DFT results

Task: estimate the PET-OMAD-S (machine-learned potential) result for tetragonal CdZnTiSe<sub>4</sub> (I-4).
Answer: bulk elastic modulus 30 GPa

Q: What does SevenNet-l3i5 (machine-learned potential) give for trigonal LaNdO<sub>3</sub> (P3m1)?
A: The bulk elastic modulus is 117 GPa.

Q: What does PET-OMat-S+D3(BJ) (machine-learned potential) give for trigonal Ga<sub>3</sub>Al<sub>3</sub>P<sub>5</sub>As (P3m1)?
A: The bulk elastic modulus is 82 GPa.

Task: estimate the DFT (PBE) result for zincblende gallium arsenide (F-43m).
Answer: bulk elastic modulus 62 GPa
Experimentally, GaAs (F-43m) has a bulk modulus of 74.8 GPa (single crystal, 300 K, from single-crystal elastic constants).

Q: What does PET-OMat-S (machine-learned potential) give for LiScTe2 (R-3m)?
A: The bulk elastic modulus is 35 GPa.

Task: estimate the DFT (PBE) result for NaHgSb (P63/mmc).
Answer: bulk elastic modulus 23 GPa

Task: estimate the DFT (PBEsol) result for BaBrI (F-43m) (at 4 GPa).
Answer: bulk elastic modulus 42 GPa

Q: What does SevenNet-0 (machine-learned potential) give for tetragonal MoGeSi (I4mm)?
A: The bulk elastic modulus is 190 GPa.

Q: What does PET-OMat-S (machine-learned potential) give for orthorhombic CdMgHg<sub>2</sub>STe<sub>3</sub> (Amm2)?
A: The bulk elastic modulus is 36 GPa.

Task: estimate the PET-OMat-S (machine-learned potential) result for tetragonal ZnPbS<sub>2</sub> (P4/mmm).
Answer: bulk elastic modulus 53 GPa

Task: estimate the PET-OMAD-S (machine-learned potential) result for HfTi2ZrSi4 (Pmmm).
Answer: bulk elastic modulus 125 GPa

Task: estimate the PBE+D3(BJ) result for hexagonal gallium telluride (P6<sub>3</sub>/mmc).
Answer: bulk elastic modulus 27 GPa
When GaTe (C2/m) is measured, the bulk modulus is 36.1 GPa (high-pressure diffraction).

Task: estimate the DFT (PBE) result for hexagonal CsSr<sub>2</sub>AsI<sub>2</sub> (P-6m2).
Answer: bulk elastic modulus 21 GPa

Task: estimate the DFT (PBEsol) result for wurtzite GaN (P63mc).
Answer: bulk elastic modulus 189 GPa
Experiment gives it a bulk modulus of 187 GPa (wurtzite, bulk material, high-pressure X-ray diffraction).

Q: What does vdW-DF2 give for cubic aluminum antimonide (AlSb) (F-43m)?
A: The bulk elastic modulus is 40 GPa.
Measurements on it find a bulk modulus of 58.2 GPa.

Task: estimate the PBE+D3(BJ) result for tetragonal Ga<sub>2</sub>AsBi (P-4m2) (remark: doubtful: the cell is unstable against strain in DFT).
Answer: bulk elastic modulus 50 GPa

Q: What does SevenNet-l3i5 (machine-learned potential) give for InGaS2 (P4/mmm)?
A: The bulk elastic modulus is 58 GPa.

Task: estimate the PET-OMat-S (machine-learned potential) result for HfTa3C4 (Pm-3m).
Answer: bulk elastic modulus 290 GPa

Q: What does MACE-MPA-0 (machine-learned potential) give for trigonal In<sub>5</sub>AlN<sub>5</sub>P (P3m1)?
A: The bulk elastic modulus is 109 GPa.

Q: What does r2SCAN+D4 give for cubic InB<sub>3</sub>Sb<sub>4</sub> (P-43m)?
A: The bulk elastic modulus is 81 GPa.

Q: What does DFT (r2SCAN) give for BaSnZr2O6 (Pmm2)?
A: The bulk elastic modulus is 132 GPa.

Task: estimate the PET-OMat-S (machine-learned potential) result for NbSiC2 (P3m1).
Answer: bulk elastic modulus 184 GPa

Q: What does DFT (PBEsol) give for CoIn3 (P63/mmc)?
A: The bulk elastic modulus is 50 GPa.

Q: What does GFN1-xTB (tight binding) give for monoclinic In<sub>5</sub>P<sub>2</sub>As<sub>3</sub> (Cm)?
A: The bulk elastic modulus is 58 GPa.